Calculated properties

formula; symmetry; functional; remark; result; measured
Gd2O3 (gadolinium oxide); Ia-3, no. 206; PBEsol; -; lattice constant a 10.724 Å; a = 10.813 Å
ZnTm2S4; Pnma, no. 62; revPBE; -; "lattice constant a 13.504 Å; lattice constant b 7.857 Å; lattice constant c 6.337 Å"; a = 13.308, b = 7.769, c = 6.285 Å (diffraction, on the paper's own axes)
1T-platinum disulfide; P-3m1, no. 164; RPBE; it relaxed far from the starting structure; "lattice constant a 3.600 Å; lattice constant c 7.446 Å"; a = 3.544, c = 5.029 Å (CdI2 type)
NbCuCs2Se4; Fddd, no. 70; MS2; -; "lattice constant a 5.738 Å; lattice constant b 14.782 Å; lattice constant c 25.799 Å"; a = 5.804, b = 14.486, c = 25.418 Å (293 K, X-ray diffraction, on the paper's own axes)